{"compound": "CdO5Zn4", "space_group": "I-4m2, No. 119", "method": "DFT (r2SCAN)", "atomic volume [A^3/atom]": 12.6}
{"compound": "Al2Zn", "space_group": "P-3m1, No. 164", "method": "rev-vdW-DF2", "atomic volume [A^3/atom]": 16.0}
{"compound": "huntite-type yttrium gallium borate", "method": "DFT (r2SCAN)", "atomic volume [A^3/atom]": 9.6}
{"compound": "Sb8Te9", "space_group": "R-3m", "measured": "volume = 31.85 Å³/atom (293 K, diffraction)", "method": "r2SCAN+rVV10", "atomic volume [A^3/atom]": 32.5}